Computed values

K<sub>3</sub>SbO (P3m1) | HSE | calculated smallest direct band-gap energy E<sub>g</sub>,dir: 1.44 eV
potassium perrhenate (I4<sub>1</sub>/a) | r²SCAN | mean atomic volume: 17 Å³ per atom; vs experiment: volume 16.92 Å³/atom (diffraction)
VPt<sub>8</sub> (I4/mmm) | GGA-PBEsol | mean atomic volume: 15 Å³ per atom
Li<sub>5</sub>TaO<sub>5</sub> (C2/m) | r²SCAN | elongation of the equilibrium morphology: 1.59 | Wulff shape flatness: 1.16 | Wulff area ratio A<sub>hkl</sub>/A<sub>total</sub> for the dominant form: 34 % | ⟨γ⟩_Wulff: 0.89 J/m^2 | nanoparticle formation energy (size 5 nm): -2.456 eV per atom | ECS sphericity: 0.85
Sr<sub>16</sub>UTa<sub>6</sub>TcO<sub>24</sub>N<sub>8</sub> (P1) | r²SCAN | net magnetization: 0.0 μB per atom
MoRu<sub>3</sub> (P6<sub>3</sub>/mmc) | r²SCAN | net magnetization: 0.0 μB per atom
PtPdCd2Sm4O12 (P-1) | HSEsol | density: 8.78 g/cc | ΔE vs. competing phases: 11 meV per atom
Ca<sub>4</sub>AgZn<sub>3</sub> (Pmm2) | r²SCAN | net magnetization: 0.0 μB per atom